| crystal | space group | case | theory | remark | maximum local spin moment [μ_B] | lab value |
|---|---|---|---|---|---|---|
| NaCl-type gadolinium monosulfide(110) slab | - | 3.9 Å thin film | r²SCAN | not the ground state | 7.195 | - |
| diiron phosphide | No. 189 | - | WC | - | 2.016 | ordered moment = 0.92 μB (single crystal, for Fe, 77 K, polarized neutron diffraction at liquid-nitrogen temperature) |
| NaCrSe2 | R-3m | - | PBEsol | - | 2.967 | ordered moment = 2.36 μB (for Cr, powder neutron diffraction) |
| B2 CoFe | No. 221 | - | r²SCAN | - | 3.082 | ordered moment = 2.8 μB (for Fe, ordered alloy, approximate, neutron diffraction and magnetization) |